Calculated properties

## In5Ga3Sb8 in I-4m2
PET-OMat-S (machine-learned potential) results
κl,avg (300 K): 7.608 W/(m K)
lattice contribution to the thermal conductivity normal to the c axis at 300 K: 7.512 W/(m K)
phonon thermal conductivity along the c-axis at 300 K: 7.802 W/(m K)
average lattice thermal conductivity of the isotopically pure crystal at 300 K: 7.650 W/(m K)

## TiHfS3Se in P3m1
rVV10 results
minimum optical phonon frequency ω_min at the Γ point (imaginary modes negative): 26.65 1/cm

## Bi₂PS in R3̄m
MS-B86bl results
formation energy per atom: 0.1 eV per atom

## MgVN₂ in R3̄m
rSCAN results
density of states N(E) averaged over approximately EF ± 0.2 eV: 0.603 states/eV per atom
mean Fermi speed: 2.904 10⁵ m/s

## Bi₂O₂S in P3̄m1
TM results
mean atomic volume: 18 Å3/atom

## AlBP₂ in P3m1, under 2.5 GPa pressure
r2SCAN results
relative volume variation: -2.173 %

## CuO in P4₂/mmc
PET-MAD-S 1.6 (machine-learned potential) results
minimum optical phonon frequency ω_min at the Γ point (imaginary modes negative): 170.2 1/cm

## 3R-WSe2 in R3m, -0.5% biaxial strain in the (0001) plane
HSE06+D3(BJ) results
calculated direct gap Eg,dir: 2.347 eV
E_strain: 0.871 meV/atom
average in-plane stress (tensile positive): -1.395 GPa
lab value: unstrained WSe2 (P63/mmc): smallest direct gap 1.62 eV (300 K, piezoreflectance)

## Hf₂IrAg in P4/mmm
LDA+SOC results
density of states N(E) averaged over approximately EF ± 0.2 eV: 0.798 states/eV per atom
mean Fermi speed: 3.757 10⁵ m/s

## SrZnC₂O₆ in R3̄, -0.75% equibiaxial strain in (101̄0)
DD-PBE0 results
calculated direct gap Eg,dir: 8.742 eV

## SrScInSnO₆ in R3
r2SCAN results
formation energy per atom: -2.6 eV per atom

## MgSm2Y in P4mm
HSE06 results
density of states N(E) averaged over approximately EF ± 0.2 eV: 0.681 states/eV per atom
spin polarization near the Fermi level: 9.40 %
maximum spin magnetic moment on a single atom: 6.348 μB

## CuBSe2 in C2/m
PET-OMat-S (machine-learned potential) results
polycrystalline shear modulus in the Voigt-Reuss-Hill approximation: 16.17 GPa
E_VRH: 41.09 GPa
Poisson's ratio (Voigt–Reuss–Hill average): 0.271
longitudinal acoustic velocity (polycrystalline average): 3.187 km s⁻¹
transverse elastic wave velocity in the polycrystal: 1.786 km s⁻¹
Debye temperature (elastic): 221.7 K

## Ca3SnSe4 in P4/mmm, -1.6% biaxial strain in the (001) plane
AM05 results
calculated Eg: 0.4 eV

## VSi2C3 in P3m1
r2SCAN results
minimum optical phonon frequency ω_min at the Γ point (imaginary modes negative): 157.3 1/cm

## RbAlTe₂ in C2/c
LDA results
harmonic mean of the directional hole effective masses: 0.600 m0